Calculated properties

HSE06 gives Ti8Mo2NiPt (No. 139) a DOS within ~0.4 eV of EF of 0.983 states/eV per atom and a highest phonon frequency at q = 0 for the cell used in the calculation of 297.3 cm-1.
WC predicts that ordered CsLaZn0.5Cd0.5Se3 (No. 38) has an effective mass of electrons of 0.27 m_0.
PBEsol gives La6IrO12 (No. 148) (+1.6% uniaxial strain along [0001]) (remark: without LO-TO splitting) a highest Γ-point phonon frequency of 649 cm-1.
As measured, MgHN (P6/m) has a volume of 11.87 Å³/atom (300 K, diffraction). PBEsol+D3(BJ) predicts that MgHN (No. 40) has a volume of 9.3 Å³/atom.
PBEsol gives HfTaSi (No. 46) (on the lattice of HfZrSi) (remark: without LO-TO splitting) a highest Γ-point phonon frequency of 346 cm-1.
LDA predicts that Sn2SiC (No. 156) (+2% uniaxial strain along [0001]) has a lowest optical-branch frequency at the BZ center (negative for an imaginary mode) of 64.78 cm-1.
LDA gives Ti3S (No. 63) an E_f of -1.07 eV atom⁻¹.
PBEsol gives Sr2Au3Si (No. 25) (remark: without LO-TO splitting) a highest Γ-point phonon frequency of 311 cm-1.
PET-OMAD-S (machine-learned potential) gives Pt3B2 (No. 167) a c44 of 124.9 GPa, a ν (Hill average) of 0.353, a polycrystalline longitudinal sound velocity of 4.697 km s⁻¹, a transverse wave speed cT in a polycrystalline solid of 2.238 km s⁻¹ and a Debye temperature ΘD from the average sound velocity of 326.5 K.
PBEsol predicts that CoPS (No. 31) (remark: without LO-TO splitting) has a highest Γ-point phonon frequency of 463 cm-1.
r2SCAN gives ordered Ga0.375Al0.625Sb (No. 160) a volume of 29.2 Å³/atom.
r2SCAN+D3(BJ) gives TiAs2O6Cl2 (No. 147) a static dielectric constant of 8.1.
mBEEF gives IrRhZn4Si2 (No. 187) a calculated band gap of 0.00 eV.
r2SCAN gives LuTeCl (No. 129) a c13 of 40.88 GPa, a c33 of 138.0 GPa, a c44 of 29.04 GPa, a ν (Hill average) of 0.298, a polycrystalline longitudinal sound velocity of 3.847 km s⁻¹ and a transverse wave speed cT in a polycrystalline solid of 2.063 km s⁻¹.
r2SCAN+D3(BJ) gives HgSnAsSb (No. 160) a calculated band gap of 0.00 eV.
SevenNet-0 (machine-learned potential) gives Au2HgSiS3Se (No. 8) (remark: doubtful: it relaxed to a cell whose proportions differ from the given one's by over 8%; without LO-TO splitting) a highest Γ-point phonon frequency of 473 cm-1.
r2SCAN+rVV10 gives CrCu5 (No. 65) (remark: not the ground state) a DOS within ~0.2 eV of EF of 0.407 states/eV per atom, a spin polarisation of the electronic states near the Fermi level of -4.02 % and a largest atomic spin magnetic moment of 3.506 μB.
PET-OMat-S (machine-learned potential) predicts that In4GaAsSb4 (Imm2) (-1.2% biaxial strain in the (001) plane) has a volume of 33.4 Å³/atom.
PET-OMat-S (machine-learned potential) gives HfZr3CN3 (No. 25) a lowest optical-branch frequency at the BZ center (negative for an imaginary mode) of 119.0 cm-1.
In experiments on ScCo2Sn (Fm-3m), the ordered moment is 0.55 μB (for Co, magnetization at 5 K). HISS gives ScCo2Sn (No. 225) a DOS within ~0.2 eV of EF of 0.335 states/eV per atom, a spin polarisation of the electronic states near the Fermi level of -48.95 % and a largest atomic spin magnetic moment of 1.864 μB.
As measured, LaAl2Ge2 (P-3m1) has a = 4.297, c = 7.013 Å (powder, X-ray diffraction). r2SCAN predicts that LaAl2Ge2 (P-3m1) has a crystal density of 4.993 g/cc, a ⟨dNN⟩ of 2.674 Å, a unit-cell edge length a of 4.289 Å, a lattice constant c of 7.060 Å and a mean distance between the lanthanum site and the 6 closest atoms of 3.138 Å.
LAK gives Y3LuO6 (No. 156) (remark: doubtful: it includes the strain energy of another functional's geometry) an E_f of -3.85 eV atom⁻¹.
r2SCAN gives ordered Mg0.75Cd0.25S0.25Se0.25Te0.5 (No. 8) (at 3 GPa) a lowest optical-branch frequency at the BZ center (negative for an imaginary mode) of 51.73 cm-1, an average electronic part of the relative permittivity of 5.065 and a static refractive index n(0) averaged over directions of 2.251.
PBEsol gives MgZrPd2 (No. 123) (remark: without LO-TO splitting) a highest Γ-point phonon frequency of 266 cm-1.
Experimentally, SnS2 (CdI2 type (C6), P-3m1) has a smallest direct gap of 2.88 eV (direct transition, optical absorption). HISS predicts that SnS2 (No. 227) has a calculated lowest direct band-gap energy E_dir of 2.561 eV.
PBEsol predicts that NbMoCu2Al4 (P-4m2) has a c33 of 213.4 GPa, a c44 of 82.04 GPa and a ν (Hill average) of 0.350.
PBEsol predicts that SrLaF5 (No. 15) has a volume of 14.9 Å³/atom.
r2SCAN gives HfTaGaC (P-3m1) (+0.5% biaxial strain in the (11-20) plane) a volume of 15.2 Å³/atom.
CHGNet 0.3.0 (machine-learned potential) predicts that YNbO4 (No. 13) (+2.4% uniaxial strain along [100], other dimensions held) has a lowest optical-branch frequency at the BZ center (negative for an imaginary mode) of 107.1 cm-1.
MS-PBEl gives Mg3AuAg2 (No. 123) a DOS within ~0.2 eV of EF of 0.287 states/eV per atom.
MS-PBEl gives PtIrAl2 (No. 119) a DOS within ~0.2 eV of EF of 0.445 states/eV per atom and a mean carrier speed at the Fermi energy of 5.121 10⁵ m/s.
HSE06 predicts that NiCuAl (No. 44) has a volume of 11.9 Å³/atom.